Calculated properties

crystal & space group & system & theory & remark & V/N [Å^3/atom] & lab value \\
\hline
Hg3BeSeTe3 & Pmm2 & - & r2SCAN-L & - & 30.9 & - \\
tantalum pentoxide (Ta2O5) & Pmmn & +1.5% uniaxial strain along [010] & PET-OMAD-S (machine-learned potential) & doubtful & 13.9 & unstrained Ta2O5 (Pmmm): volume 12.73 Å³/atom (diffraction) \\
TiAuZnIn & F-43m & - & PET-OMAD-S (machine-learned potential) & - & 17.0 & - \\
LaRhAs & I4_1md & -2.25% biaxial strain in the (001) plane & PBEsol & - & 21.0 & unstrained LaRhAs (I41md): volume 21.84 Å³/atom (diffraction) \\
hcp rhodium & P6_3/mmc & at 12 GPa & r²SCAN & - & 13.2 & Rh (Fm-3m) at ambient pressure: volume 13.75 Å³/atom (diffraction) \\
Ni2AuCd & P4/mmm & +1% uniaxial strain along [100] & PBEsol & - & 14.0 & - \\
La2Rh4NiPdB2 & I4/mmm & +3% uniaxial strain along [001] & PBEsol & - & 15.1 & - \\
IrCu & P4mm & - & OFR2 & - & 12.9 & - \\
SrAu5Zn & I-4m2 & - & PBEsol & - & 19.1 & - \\
KTaAs2 & I-42d & - & HSE06 & - & 34.1 & - \\
Ti2Bi5S12 & C2/m & - & HSE06 & - & 23.9 & - \\
Ge4SF6 & R3 & at 4.5 GPa & rVV10 & - & 15.2 & - \\